Simulation summary

Compound	Space group	Functional	Remark	Result	expt.
Sn₂GeTe₃Se	#8	DFT (r2SCAN)	-	longitudinal wave speed c_L in a polycrystal 3.055 km/s; polycrystalline transverse sound velocity 1.596 km/s; Debye temperature from elastic constants 170.1 K	-
Mg6NiO8	Fm-3m	MACE-MPA-0+D3(BJ) (machine-learned potential)	-	longitudinal wave speed c_L in a polycrystal 8.322 km/s; polycrystalline transverse sound velocity 4.850 km/s; Debye temperature from elastic constants 747.7 K	-
Co₃Zn	#123	DFT (PBEsol)	-	longitudinal wave speed c_L in a polycrystal 5.807 km/s; polycrystalline transverse sound velocity 3.057 km/s; Debye temperature from elastic constants 458.1 K	-
InNiSb	#216	SevenNet-l3i5 (machine-learned potential)	-	longitudinal wave speed c_L in a polycrystal 3.592 km/s; polycrystalline transverse sound velocity 1.461 km/s; Debye temperature from elastic constants 179.4 K	-
MnRuCoSi	#216	MACE-MPA-0 (machine-learned potential)	-	longitudinal wave speed c_L in a polycrystal 6.492 km/s; polycrystalline transverse sound velocity 3.538 km/s; Debye temperature from elastic constants 510.3 K	-
Y₃MnAl₃SiGe	#174	DFT (r2SCAN)	doubtful	longitudinal wave speed c_L in a polycrystal 6.157 km/s; polycrystalline transverse sound velocity 3.827 km/s; Debye temperature from elastic constants 466.4 K	-
Be2GeSiAsP3	P1	DFT (PBEsol)	-	longitudinal wave speed c_L in a polycrystal 7.182 km/s; polycrystalline transverse sound velocity 4.335 km/s; Debye temperature from elastic constants 549.4 K	-
K₂PdH₆	#225	hybrid DFT (HSE06)	-	longitudinal wave speed c_L in a polycrystal 3.501 km/s; polycrystalline transverse sound velocity 1.992 km/s; Debye temperature from elastic constants 265.7 K	-
Co₆ZnCd₂Si₃	#65	DFT (PBEsol)	doubtful: it relaxed to a cell whose proportions differ from the given one's by over 8%	longitudinal wave speed c_L in a polycrystal 6.014 km/s; polycrystalline transverse sound velocity 3.285 km/s; Debye temperature from elastic constants 479.4 K	-
RuCo₂NiRh₂Al₆	#25	DFT (PBEsol)	-	longitudinal wave speed c_L in a polycrystal 6.935 km/s; polycrystalline transverse sound velocity 3.923 km/s; Debye temperature from elastic constants 562.0 K	-
Rh₄Ni	#12	DFT (PBEsol)	-	longitudinal wave speed c_L in a polycrystal 6.365 km/s; polycrystalline transverse sound velocity 3.606 km/s; Debye temperature from elastic constants 507.9 K	-
half-Heusler TiNiGe	-	DFT-LDA	-	longitudinal wave speed c_L in a polycrystal 6.542 km/s; polycrystalline transverse sound velocity 3.676 km/s; Debye temperature from elastic constants 502.3 K	-
ZrMnZn₄	#216	DFT-LDA	-	longitudinal wave speed c_L in a polycrystal 5.531 km/s; polycrystalline transverse sound velocity 3.117 km/s; Debye temperature from elastic constants 431.9 K	-
BaSr₄Ca	#38	DFT (PBEsol)	-	longitudinal wave speed c_L in a polycrystal 2.732 km/s; polycrystalline transverse sound velocity 1.554 km/s; Debye temperature from elastic constants 138.6 K	-
Ba₂SrCaS₄	#65	GAM	-	longitudinal wave speed c_L in a polycrystal 4.718 km/s; polycrystalline transverse sound velocity 2.757 km/s; Debye temperature from elastic constants 291.9 K	-
La₃Al₃Ga	#44	DFT (PBEsol)	-	longitudinal wave speed c_L in a polycrystal 3.911 km/s; polycrystalline transverse sound velocity 1.980 km/s; Debye temperature from elastic constants 221.9 K	-
cubic SrRuO₃	#221	DFT (PBEsol)	doubtful	longitudinal wave speed c_L in a polycrystal 6.626 km/s; polycrystalline transverse sound velocity 3.507 km/s; Debye temperature from elastic constants 510.8 K	SrRuO3 (Pnma): longitudinal speed of sound 6.312 km/s (polycrystal, 295 K, experimental column of Table IV), transverse speed of sound 3.083 km/s (polycrystal, 295 K, experimental column of Table IV), Debye temperature 448 K (polycrystal, from elastic constants, speeds of sound)
VMnCoSi	F-43m	PET-OMat-S (machine-learned potential)	-	longitudinal wave speed c_L in a polycrystal 6.679 km/s; polycrystalline transverse sound velocity 3.244 km/s; Debye temperature from elastic constants 484.0 K	-
GaAl₄InP₃Sb₃	#6	DFT (PBEsol)	-	longitudinal wave speed c_L in a polycrystal 5.166 km/s; polycrystalline transverse sound velocity 2.889 km/s; Debye temperature from elastic constants 326.5 K; orientationally averaged effective hole mass (harmonic average) 0.251 m₀	-
Ag₂Al₂S₂TeSe	#1	DFT (PBEsol)	-	longitudinal wave speed c_L in a polycrystal 4.276 km/s; polycrystalline transverse sound velocity 2.000 km/s; Debye temperature from elastic constants 233.8 K	-
Co₂Ni₂GeSi₃	#42	DFT (PBEsol)	-	longitudinal wave speed c_L in a polycrystal 6.604 km/s; polycrystalline transverse sound velocity 3.490 km/s; Debye temperature from elastic constants 515.2 K	-
SiGe₃C₄	#38	DFT (r2SCAN)	-	longitudinal wave speed c_L in a polycrystal 8.514 km/s; polycrystalline transverse sound velocity 5.206 km/s; Debye temperature from elastic constants 746.2 K	-
Be3HgTe2S2	Cmm2	DFT (PBEsol)	-	longitudinal wave speed c_L in a polycrystal 4.420 km/s; polycrystalline transverse sound velocity 2.394 km/s; Debye temperature from elastic constants 290.4 K	-
cubic AlP	-	DFT (PBEsol)	-	longitudinal wave speed c_L in a polycrystal 7.934 km/s; polycrystalline transverse sound velocity 4.413 km/s; Debye temperature from elastic constants 534.9 K	Debye temperature 687 K (300 K)